Calculated properties

As measured, ZnS (P63mc) has a volume of 19.81 Å³/atom (diffraction). Calculations on wurtzite ZnS [P63mc] with Stillinger-Weber (force field) yield an atomic volume of 19.7 Å^3/atom.
With mBEEF, we obtain for SbBSe [R-3m] an average DOS within approximately ±0.2 eV of the Fermi level of 0.126 states/eV per atom.